C7H7BO3 (Cc): calculated and measured properties

Volume. Calculations give 9.03 Å³/atom with r2SCAN+rVV10. Experiment gives 9.60 Å³/atom (120 K, diffraction).